Task: estimate the PET-MAD-S 1.6 (machine-learned potential) result for CsCa4P2As [P4/mmm].
Answer: volume 34 Å3/atom

Task: estimate the HISS result for orthorhombic Mg2GeO4 [Imma] (uniaxial strain ε = +2% along [001]).
Answer: volume 10 Å3/atom
Experimentally, unstrained Mg2GeO4 (Fd-3m) has a volume of 10.01 Å³/atom (diffraction).

Task: estimate the HSE06 result for VMo2 [I4/mmm].
Answer: volume 15 Å3/atom

Task: estimate the PBEsol result for cubic Lu3FeSb [Pm-3m].
Answer: volume 24 Å3/atom

Task: estimate the mBEEF result for Sc2NbZn [P4/mmm].
Answer: volume 20 Å3/atom

Q: What does r2SCAN give for In2Cu [C2/c]?
A: The volume is 20 Å3/atom.

Task: estimate the rVV10 result for trigonal PbCdS2 [P3m1].
Answer: volume 26 Å3/atom

Task: estimate the rMS-RPBEl result for cubic ZnAu3 [Pm-3m].
Answer: volume 16 Å3/atom
In the lab, ZnAu3 (Cmce) shows a volume of 16.26 Å³/atom (diffraction).

Task: estimate the PET-OMAD-S (machine-learned potential) result for orthorhombic La2Ag4Zn3In [Amm2] (remark: doubtful: it relaxed to a cell whose proportions differ from the given one's by over 8%).
Answer: volume 21 Å3/atom

Task: estimate the r2SCAN result for orthorhombic ScAl2N3 [Cmc21].
Answer: volume 11 Å3/atom

Task: estimate the r2SCAN-L result for SrCaHg4 [Cm].
Answer: volume 28 Å3/atom

Q: What does PET-OMAD-S (machine-learned potential) give for orthorhombic FeB2 [Pnma] (pressure: 20 GPa)?
A: The volume is 7 Å3/atom.
Experiment gives FeB2 (P6/mmm) at ambient pressure a volume of 8.12 Å³/atom (diffraction).

Task: estimate the HSE06 result for tetragonal RuPt2Al3 [P4/mmm].
Answer: volume 14 Å3/atom

Q: What does r2SCAN give for tetragonal CaCuRuSi2 [I-4m2]?
A: The volume is 16 Å3/atom.

Task: estimate the PBEsol result for rhombohedral LiIrSe2 [R-3m] (ε_biax = -1.5% in the (11-20) plane).
Answer: volume 18 Å3/atom

Task: estimate the PBEsol result for orthorhombic TaMoAs2 [Imm2] (ε_biax = +1% in the (100) plane).
Answer: volume 17 Å3/atom

Task: estimate the PET-OMAD-S (machine-learned potential) result for tetragonal ZrSc7Sb4 [I-42m].
Answer: volume 22 Å3/atom

Q: What does rVV10 give for orthorhombic SbO2At [Cmcm] (ε_biax = -2% in the (001) plane)?
A: The volume is 21 Å3/atom.

Task: estimate the PBEsol result for tetragonal Ni2CuSn [P4/mmm].
Answer: volume 13 Å3/atom
Measurements on Ni2CuSn (Fm-3m) find a volume of 13.05 Å³/atom (diffraction).

Q: What does r2SCAN give for rhombohedral LiNbO3 [R3c] (uniaxial strain ε = +2.4% along [0001])?
A: The volume is 11 Å3/atom.
In experiments on unstrained LiNbO3 (R3c), the volume is 10.62 Å³/atom (293 K, diffraction).

Q: What does PBEsol give for monoclinic BaNbSbO6 [Cm]?
A: The volume is 16 Å3/atom.

Task: estimate the r2SCAN result for tetragonal TiRuNi2 [P4/mmm].
Answer: volume 12 Å3/atom

Task: estimate the PBEsol result for MoSi2 [P4/mmm].
Answer: volume 16 Å3/atom
In the lab, MoSi2 (I4/mmm) shows a volume of 13.42 Å³/atom (diffraction).

Q: What does LDA give for MgCdSSe [P3m1] (+3% biaxial strain in the (0001) plane)?
A: The volume is 26 Å3/atom.